{"formula": "Sn3PbO8", "sg": "Immm", "xc": "DFT (PBEsol)", "bulk modulus [GPa]": 175}
{"formula": "tetragonal MoTiC", "sg": "I-4m2", "xc": "DFT (PBEsol)", "bulk modulus [GPa]": 212}
{"formula": "B20 CoSi", "sg": "P213", "case": "at 1.5 GPa", "xc": "PET-OMAD-S (machine-learned potential)", "bulk modulus [GPa]": 233, "lab value": "CoSi (P213) at ambient pressure: bulk modulus 207 GPa"}
{"formula": "marcasite iron disulphide", "xc": "DFT (PBEsol)", "bulk modulus [GPa]": 174, "lab value": "bulk modulus 146.5 GPa (powder, high-pressure X-ray diffraction)"}